Calculated properties

Crystal	Space group	Functional	Remark	Result	experiment
Ca122	I4/mmm	DFT-r2SCAN	-	maximum local magnetic moment 2.80 μB; magnetisation μ_0M 0.00 T; abs(P(E_F)) 0.0 %; min(E_non-FM) − E_FM -140 meV per magnetic atom	ordered moment = 0.8 μB (for Fe)
BaCu2Si	P6_3/mmc	r2SCAN+rVV10, from the optical spectrum	-	free-carrier plasma energy 4.35 eV	-
NaAsF6	I4/m	DFT-r2SCAN	-	formation energy per atom -2.55 eV per atom	-
Ca2As	I4/mmm	DFT-r2SCAN	-	crystal density 3.14 g/cm^3; decomposition energy (negative if stable) 46 meV atom⁻¹; atomization energy per atom 3.47 eV per atom; total density of states (TDOS) at E_F 0.17 per eV per atom	-
V5BeB3P3	P3m1	r2SCAN+rVV10	-	crystal density 5.10 g/cm^3; decomposition energy (negative if stable) 51 meV atom⁻¹; atomization energy per atom 5.62 eV per atom; total density of states (TDOS) at E_F 0.38 per eV per atom	-
In10Pb3Te3	I4/mmm	r2SCAN+rVV10	-	formation energy per atom -0.15 eV per atom	-
CsHg2Bi2	I4/mmm	DFT-r2SCAN	-	crystal density 8.76 g/cm^3; decomposition energy (negative if stable) 38 meV atom⁻¹; atomization energy per atom 1.46 eV per atom; total density of states (TDOS) at E_F 0.39 per eV per atom	-
Ti3CAs	Cmcm	DFT-r2SCAN	-	net spin moment 0.00 μB per atom	-
NaCaSb	Pnma	r2SCAN+rVV10	without LO-TO splitting	maximum zone-center phonon frequency (no LO-TO splitting) 219 cm⁻¹	-
PrNi5	P6/mmm	DFT-r2SCAN	-	formation energy per atom -0.23 eV per atom	formation enthalpy = -161 kJ/mol (298 K, uses interpolated dissolution enthalpy for Pr, aluminium solution calorimetry)
MgZr2S3	P-3m1	DFT-r2SCAN	-	crystal density 4.62 g/cm^3; decomposition energy (negative if stable) 183 meV atom⁻¹; atomization energy per atom 5.27 eV per atom; total density of states (TDOS) at E_F 0.23 per eV per atom	-
sodium pentazolate	Amm2	DFT-r2SCAN	-	V/N 13.7 A^3/atom	-
LaIn7P8S32	I-4	a learned potential, harmonic, on a structure that the potential relaxed and DFT didn't	-	wavenumber of the lowest-lying q = 0 optical phonon computed with an ML potential (negative for an unstable mode) -17 cm⁻¹; ω_max(Γ) (MLIP, no LO-TO splitting) 611 cm⁻¹; lowest vibrational wavenumber among modes that double the unit cell (machine-learned force field, negative when imaginary) -21 cm⁻¹; wavenumber of the largest imaginary mode from a machine-learned force field (written as negative, 0 if absent) -21 cm⁻¹; phonon ω_max (MLIP) 611 cm⁻¹	-
KPd3Bi4	P-3m1	r2SCAN+rVV10	-	calculated VBM–CBM gap 0.00 eV	-
Sr2LuBiO6	P2_1/c	DFT-r2SCAN	-	relative coherence contribution to the lattice thermal conductivity at 300 K (BTE, r2SCAN) 11 %; four-phonon (4ph) share of scattering among the phonons responsible for heat transport at 300 K from the Peierls–Boltzmann equation in r2SCAN 10 %	-
BePdS2	P4_2/mmc	Slack's formula on r2SCAN's elastic constants	-	lattice thermal conductivity at 300 K from the Slack model 3.0 W m⁻¹ K⁻¹	-
PdRhO2	P6_3/mmc	DFT-r2SCAN	-	formation energy per atom -0.73 eV per atom	-
Ho2AlSn2	P4/mbm	a learned potential, Reuss's bound at 300 K, on a structure that the potential relaxed and DFT didn't	-	Reuss bulk modulus at 300 K from a machine-learning interatomic potential 64.3 GPa	-
CsAuF3	I4/mmm	r2SCAN+rVV10	-	formation energy per atom -1.93 eV per atom	-
Cs2HgCdBr6	P-3m1	r2SCAN+rVV10	-	net spin moment 0.00 μB per atom	-
In2Sn17	P1	DFT-HSE06	-	calculated direct band gap 1.06 eV	-
NaCdP	P4/nmm	r2SCAN, of the electrons alone, at long wavelengths	-	index of refraction (n) 2.973; double refraction 0.533	-
RbLiIBr	Cmcm	DFT-r2SCAN	-	net spin moment 0.00 μB per atom	-
Cs3Pb2F7	Pc	DFT-r2SCAN	-	static dielectric constant 11.6	-
BaMg4Ge2	P4_2/mnm	r2SCAN+rVV10	-	formation energy per atom -0.39 eV per atom	-
CaSc2NiC4	Immm	DFT-r2SCAN	-	V/N 12.0 A^3/atom	-
LiNbO3-type LiOsO3	R3c	DFT-r2SCAN	-	crystal density 8.33 g/cm^3; decomposition energy (negative if stable) -35 meV atom⁻¹; atomization energy per atom 5.16 eV per atom	-
Ra2SrI6	P-62m	DFT-r2SCAN	-	high-frequency relative permittivity 4.09	-
NaBaCoH6	F-43m	DFT-PBEsol	-	largest squared coupling factor of the thickness-shear mode 12.0 %; maximum e31,f 0.55 C/m²; maximum energy harvesting figure of merit e31,f²/ε 3.3 GPa	-
Li2Pt	Fm-3m	DFT-HSE06	-	V/N 17.3 A^3/atom	Li2Pt (P6/mmm): volume = 13.52 Å³/atom (diffraction)
BaTaO3Br	Cmc2_1	DFT-r2SCAN	-	formation energy per atom -2.97 eV per atom	-
Cs2TeS2	Cmc2_1	r2SCAN+rVV10	-	calculated direct band gap 1.51 eV	-